First-principles data

Q: What does LDA give for a 2D sheet of zirconium ditelluride (ZrTe<sub>2</sub>) (at the lattice parameters of TiTe<sub>2</sub>) (remark: without LO-TO splitting)?
A: The top zone-centre optical mode is 234 1/cm.

Q: What does PBEsol give for B<sub>4</sub>MnMo (Pmmm, orthorhombic)?
A: The calculated band-gap energy is 0.00 eV.

Task: estimate the PBE result for H2Sb2ZrO6 (P-3m1).
Answer: CBM effective mass 0.61 mₑ

Q: What does PBEsol give for Mg2GeO4 (P-3m1)?
A: The CBM effective mass is 0.36 mₑ.

Q: What does PET-OMat-S (machine-learned potential) give for CoFe<sub>2</sub>Mn (P2/m, monoclinic) ((001)-plane biaxial strain: -1%)?
A: The volume per atom is 11.2 Å³ per atom.

Q: What does PET-OMat-S (machine-learned potential) give for CeNiSn (P6<sub>3</sub>/mmc, hexagonal) (under 1 GPa)?
A: The volume per atom is 21.8 Å³ per atom.
Experiment gives CeNiSn (Pnma) at ambient pressure a volume of 21.77 Å³/atom (diffraction).

Task: estimate the PET-OMat-S (machine-learned potential) result for FeCo3S8 (R-3) (+2% biaxial strain in the (0001) plane, other dimensions held).
Answer: energy relative to the unstrained structure 10.68 meV per atom and average in-plane stress (σ<sub>xx</sub> + σ<sub>yy</sub>)/2 (tensile > 0) 5.952 GPa

Task: estimate the PBE result for CuMgSe<sub>2</sub> (P3m1, trigonal).
Answer: volume per atom 23.8 Å³ per atom

Task: estimate the r2SCAN+rVV10 result for PbSSeZn (P3m1, trigonal) (-1.5% uniaxial deformation along [0001]).
Answer: calculated E<sub>g</sub> (direct) 0.882 eV

Task: estimate the LAK result for C<sub>3</sub>Ta<sub>2</sub>Zr (P-3m1, trigonal) (remark: doubtful: it includes the strain energy of another functional's geometry).
Answer: ΔE<sub>f</sub> -0.80 eV per atom

Task: estimate the PBEsol result for Ti5MoIr6 (Pm) (+1.5% biaxial strain in the (010) plane).
Answer: maximum distance from Mo to its first-shell neighbors 3.095 Å and relative change in the (010) interplanar spacing -1.308 %

Q: What does RPBE give for BaMo2As2 (I4/mmm) (on the lattice of BaCr2As2)?
A: The electronic DOS in a window of about ±0.2 eV centered on the Fermi energy is 0.739 states/eV per atom.

Task: estimate the vdW-DF-cx result for CoPtNi (Imm2) (+1.5% uniaxial strain along [100], other dimensions held).
Answer: net spin moment 0.94 Bohr magnetons per atom

Q: What does r2SCAN give for FeNiPt<sub>2</sub> (P4/mmm, tetragonal) ((110)-plane biaxial strain: +1%)?
A: The electronic DOS in a window of about ±0.2 eV centered on the Fermi energy is 0.562 states/eV per atom, the spin polarisation of the electronic states near the Fermi level is -49.79 % and the largest on-site spin moment is 3.466 μ_B.

Task: estimate the PBE+D3(BJ) result for hafnium disulfide (HfS<sub>2</sub>) (P6<sub>3</sub>mc, hexagonal) (remark: doubtful).
Answer: volume per atom 21.8 Å³ per atom

Q: What does PET-OMAD-S (machine-learned potential) give for PbSe<sub>2</sub>Sn (R-3m, rhombohedral)?
A: The minimum optical phonon frequency ω<sub>min</sub> at the Γ point (imaginary modes negative) is 34.81 1/cm.

Task: estimate the vdW-DF result for Co<sub>2</sub>CrSb<sub>2</sub>Ti (R3m, rhombohedral) (+1% uniaxial deformation along [11-20]).
Answer: net spin moment 0.33 Bohr magnetons per atom

Task: estimate the PBE+D3(BJ) result for MoSeTe<sub>3</sub>W (Pm, monoclinic) (+2% biaxial strain parallel to (001), zero out-of-plane strain).
Answer: ⟨d<sub>NN</sub>⟩ 2.701 Å, minimum distance from Mo to its nearest neighbors 2.637 Å and maximum distance from Mo to its first-shell neighbors 3.019 Å

Task: estimate the rigid-ion Morse (force field) result for cubic barium zirconate (Pm-3m, cubic) (+4.5% biaxial strain parallel to (001), zero out-of-plane strain) (remark: without LO-TO splitting).
Answer: top zone-centre optical mode 791 1/cm
Measurements on unstrained BaZrO3 (cubic perovskite, Pm-3m) find a highest zone-centre phonon of 516 cm⁻¹ (single crystal, infrared reflectivity with Kramers-Kronig analysis).

Task: estimate the PBEsol result for CaIr<sub>6</sub>Si<sub>4</sub>Zr (P6/mmm, hexagonal).
Answer: ΔE<sub>f</sub> -0.76 eV per atom

Task: estimate the PET-OMat-S (machine-learned potential) result for HfMn6Sn6 (P6/mmm) (-1.5% biaxial strain in the (0001) plane).
Answer: volume per atom 17.1 Å³ per atom

Task: estimate the PBEsol result for BaFLiTe (P4/nmm, tetragonal).
Answer: Debye temperature from elastic constants 242.6 K

Q: What does PET-MAD-S 1.6 (machine-learned potential) give for GaInTe<sub>2</sub> (I4cm, tetragonal) (remark: doubtful: it includes the strain energy of another functional's geometry)?
A: The energy per atom referenced to the P3m1 structure is 84.71 meV per atom.

Q: What does PET-OMat-S (machine-learned potential) give for bismuth (Bi) (P4/nmm, tetragonal) (under 4.5 GPa) (remark: without LO-TO splitting)?
A: The top zone-centre optical mode is 65 1/cm.
As measured, Bi (A7, R-3m) at ambient pressure has a highest zone-centre phonon of 2.9 THz (A1g mode, pump-probe coherent phonon).